First-principles data

ordered Ta<sub>0.5</sub>Nb<sub>0.5</sub>N (P3m1); PET-OMat-S (machine-learned potential) (remark: without LO-TO splitting); maximum zone-center phonon frequency (no LO-TO splitting): 670 cm^-1
LiGa (Fd-3m), on the lattice of LiAl; DFT-LDA (remark: without LO-TO splitting); maximum zone-center phonon frequency (no LO-TO splitting): 356 cm^-1
rock-salt NbC (Fm-3m), at 4.5 GPa; DFT (PBEsol) (remark: without LO-TO splitting); maximum zone-center phonon frequency (no LO-TO splitting): 559 cm^-1 [experiment: NbC (Fm-3m) at ambient pressure: zone-centre TO phonon 17 THz (zone-centre optical mode, TO and LO not distinguished)]
L12 Pd3Sn (Pm-3m), +1% uniaxial strain along [111]; DFT (PBE) (remark: without LO-TO splitting); maximum zone-center phonon frequency (no LO-TO splitting): 187 cm^-1
MgLiBi (F-43m); PBEsol+SOC (remark: without LO-TO splitting); maximum zone-center phonon frequency (no LO-TO splitting): 360 cm^-1
cubic perovskite strontium stannate; DFT (PBE) (remark: without LO-TO splitting); maximum zone-center phonon frequency (no LO-TO splitting): 653 cm^-1
ordered Ga<sub>0.75</sub>In<sub>0.25</sub>Sb (P-43m); PET-OMAD-S (machine-learned potential) (remark: without LO-TO splitting); maximum zone-center phonon frequency (no LO-TO splitting): 206 cm^-1
ordered Ge<sub>0.25</sub>Si<sub>0.75</sub> (P2/m), biaxially strained by +0.8% in the (001) plane; DFT (r2SCAN) (remark: without LO-TO splitting); maximum zone-center phonon frequency (no LO-TO splitting): 499 cm^-1 [experiment: Ge0.25Si0.75 (diamond-type random alloy, Fd-3m): highest zone-centre phonon 502 cm⁻¹ (film, 300 K, Raman scattering)]
MgZn<sub>2</sub>O<sub>3</sub> (P3m1), (0001) in-plane biaxial strain of -3%, no out-of-plane cell relaxation; CHGNet 0.3.0 (machine-learned potential) (remark: without LO-TO splitting); maximum zone-center phonon frequency (no LO-TO splitting): 600 cm^-1
alpha-germanium; DFT (PBE) (remark: without LO-TO splitting); maximum zone-center phonon frequency (no LO-TO splitting): 274 cm^-1 [experiment: highest zone-centre phonon 301 cm⁻¹ (diamond type, Raman scattering)]
BiAlO3 (P63/mmc); PET-OMat-S (machine-learned potential) (remark: without LO-TO splitting); maximum zone-center phonon frequency (no LO-TO splitting): 802 cm^-1
BaSrZr<sub>2</sub>O<sub>6</sub> (Amm2); rigid-ion Morse (force field) (remark: doubtful; without LO-TO splitting); maximum zone-center phonon frequency (no LO-TO splitting): 872 cm^-1
MnAu<sub>2</sub> (I4/mmm); DFT (r2SCAN) (remark: without LO-TO splitting); maximum zone-center phonon frequency (no LO-TO splitting): 177 cm^-1
fluorite-type lutetium dihydride (Fm-3m), (110) in-plane biaxial strain of +1.5%, no out-of-plane cell relaxation; PET-OMAD-S (machine-learned potential) (remark: without LO-TO splitting); maximum zone-center phonon frequency (no LO-TO splitting): 1242 cm^-1 [experiment: unstrained LuH2 (Fm-3m): highest zone-centre phonon 1200 cm⁻¹ (powder, Raman spectroscopy)]
RuCo<sub>2</sub>NiSi<sub>8</sub> (P2/m); PET-OMat-S (machine-learned potential) (remark: without LO-TO splitting); maximum zone-center phonon frequency (no LO-TO splitting): 364 cm^-1
SnGeSi6 (R3m); GFN1-xTB (tight binding) (remark: without LO-TO splitting); maximum zone-center phonon frequency (no LO-TO splitting): 453 cm^-1
hcp Al (P63/mmc), +1% biaxial strain in the (0001) plane; DFT (PBE) (remark: without LO-TO splitting); maximum zone-center phonon frequency (no LO-TO splitting): 306 cm^-1
PZT 50/50 (Pb<sub>2</sub>ZrTiO<sub>6</sub>) (P4mm), ε = -3% along [110], all other strain components zero; DFT (PBEsol) (remark: without LO-TO splitting); maximum zone-center phonon frequency (no LO-TO splitting): 789 cm^-1
Cd<sub>2</sub>AsCl (P3m1), under an applied pressure of 1.5 GPa; DFT (PBEsol) (remark: without LO-TO splitting); maximum zone-center phonon frequency (no LO-TO splitting): 217 cm^-1
nickel thiophosphate (NiPS<sub>3</sub>) (C2/m), biaxially strained by -0.75% in the (001) plane; rVV10 (remark: without LO-TO splitting); maximum zone-center phonon frequency (no LO-TO splitting): 538 cm^-1 [experiment: unstrained NiPS3 (monoclinic layered, C2/m): highest zone-centre phonon 588.4 cm⁻¹ (single crystal, 300 K, Raman)]
Al<sub>4</sub>P<sub>2</sub>AsSb (Pmm2), biaxially strained by -3% in the (010) plane; DFT (r2SCAN) (remark: without LO-TO splitting); maximum zone-center phonon frequency (no LO-TO splitting): 436 cm^-1
B<sub>2</sub>NP (P-3m1); rVV10 (remark: without LO-TO splitting); maximum zone-center phonon frequency (no LO-TO splitting): 701 cm^-1
Ga<sub>3</sub>Al<sub>2</sub>As<sub>3</sub>Sb<sub>2</sub> (I-4m2), under an applied pressure of 6 GPa; DFT (PBE) (remark: without LO-TO splitting); maximum zone-center phonon frequency (no LO-TO splitting): 380 cm^-1
lead(II) chloride (PbCl<sub>2</sub>) (P4<sub>2</sub>/mnm); DFT (PBE) (remark: without LO-TO splitting); maximum zone-center phonon frequency (no LO-TO splitting): 224 cm^-1
ZrSiS (P4/nmm), +1.2% biaxial strain in the (001) plane; MACE-MPA-0+D3(BJ) (machine-learned potential) (remark: without LO-TO splitting); maximum zone-center phonon frequency (no LO-TO splitting): 341 cm^-1 [experiment: unstrained ZrSiS (tetragonal PbFCl-type, P4/nmm): highest zone-centre phonon 347 cm⁻¹ (single crystal, 300 K, Raman spectroscopy)]
ordered PbS<sub>0.5</sub>Se<sub>0.5</sub> (R-3m), biaxially strained by -0.75% in the (0001) plane; DFT (PBE) (remark: without LO-TO splitting); maximum zone-center phonon frequency (no LO-TO splitting): 184 cm^-1
PbSnP<sub>2</sub> (P-6m2); PET-MAD-S 1.6 (machine-learned potential) (remark: without LO-TO splitting); maximum zone-center phonon frequency (no LO-TO splitting): 258 cm^-1
RbAlSiO<sub>4</sub> (P6<sub>3</sub>); SevenNet-l3i5 (machine-learned potential) (remark: without LO-TO splitting); maximum zone-center phonon frequency (no LO-TO splitting): 1059 cm^-1
CdZnIn<sub>4</sub>O<sub>8</sub> (F-43m); MACE-MPA-0+D3(BJ) (machine-learned potential) (remark: without LO-TO splitting); maximum zone-center phonon frequency (no LO-TO splitting): 613 cm^-1
ScPb<sub>2</sub>TaO<sub>6</sub> (Amm2), uniaxial [001] strain of -0.5%; MACE-MPA-0 (machine-learned potential) (remark: without LO-TO splitting); maximum zone-center phonon frequency (no LO-TO splitting): 708 cm^-1 [experiment: unstrained ScPb2TaO6 (Fm-3m): highest zone-centre phonon 823 cm⁻¹ (single crystal, Raman scattering)]
CoPd<sub>3</sub>Ni<sub>2</sub> (Amm2); MACE-MPA-0 (machine-learned potential) (remark: without LO-TO splitting); maximum zone-center phonon frequency (no LO-TO splitting): 233 cm^-1
LiMgPdSn (F-43m); DFT (PBEsol) (remark: without LO-TO splitting); maximum zone-center phonon frequency (no LO-TO splitting): 350 cm^-1